DFT results

With GFN1-xTB (tight binding), we obtain for NbW3S8 in Pmm2, no. 25 (+2.4% strain applied along the [001] axis) a calculated band gap of 0.00 eV.
With WC, we obtain for TlGa3AlP5 in R3m, no. 160 (remark: doubtful: it includes the strain energy of another functional's geometry) a formation energy of -0.28 eV per atom.
With DFT-PBEsol, we obtain for Mg2CdZn3O6 in Cm, no. 8 ((001) in-plane biaxial strain of +1%, no out-of-plane cell relaxation) a mean distance to the nearest neighbour of 1.992 Å, a shortest distance from Cd to its first shell of neighbours of 2.154 Å and a longest distance from Cd to its first shell of neighbours of 2.176 Å.
Calculations on Y3Sc2InAs6 in P3m1 with PET-OMAD-S (machine-learned potential) yield a volume of 22.3 Å³ per atom.
Calculations on Cd3Be3SSe5 in P3m1, no. 156 with PBE+D3 yield a volume of 22.0 Å³ per atom.
With Tersoff (force field), we obtain for zinc-blende GaAs in F-43m (+2.25% shear strain between [110] and [001]) (remark: without LO-TO splitting) a highest zone-center phonon of 350 cm⁻¹. When unstrained GaAs (F-43m) is measured, the highest zone-centre phonon is 269.1 cm⁻¹ (polycrystal, 295 K, micro-Raman).
With DFT-PBE, we obtain for Cu a bulk modulus of 139 GPa. As measured, it has a bulk modulus of 137.8 GPa.
With DFT-PBEsol, we obtain for CuAlSn in I4mm, no. 107 (constrained to the CuInSn lattice) a density of states within about 0.2 eV of the Fermi level of 0.422 states/eV per atom and a mean Fermi velocity of 10.44 10⁵ m/s.